Computed values

BaSi6 (Cmcm), In substituting for Si (site 2 of 3), 1 in 36 by PBEsol => substitution energy E_sub 0.44 eV
GeS, sheet by HSE06 (remark: doubtful) => valence band maximum below the vacuum level 7.06 eV
Pd4AuCu, (110) slab, about 12 Å thick, with cadmium in place of the outermost gold by optPBE-vdW => density of states within about 0.2 eV of the Fermi energy 1.205 states/eV per atom
MoO2Cl2, H_{O} center (site 2 of 2) in a sheet, 1 out of 8 by PBEsol (remark: doubtful: the moment doesn't fit the electron count, so bands are partly filled on this k-mesh) => total magnetization of the cell 0.556 μB, largest local spin magnetic moment μ_spin 0.126 μB
pyrite-type MgO2, Bi_{Mg} center, 1 out of 16 by PBEsol+SOC (remark: doubtful) => theoretical largest gap near EF 1.286 eV; vs lab value: MgO2 (Pa-3): optical gap = 4.41 eV (nanostructure, UV-Vis absorption)
Y6Co3Pd2AuC3 (No. 12) by OFR2 (remark: doubtful: it includes the strain energy of another functional's geometry) => E_f -0.63 eV per atom
Y2Pd6Sb3 (No. 189), (10-10) face, t_film = 6.6 Å by r2SCAN => average nearest-neighbor distance 2.654 Å, height difference between the highest and lowest nuclei in the film 5.516 Å, separation of the closest pair of atoms 2.590 Å
cubic SrFeO3, S_{O} center, 1 out of 24 by PBEsol => density of states within about 0.4 eV of the Fermi energy 0.269 states/eV per atom, spin polarization ratio near the Fermi energy -32.23 %, total magnetization of the cell 27.48 μB, largest local spin magnetic moment μ_spin 2.724 μB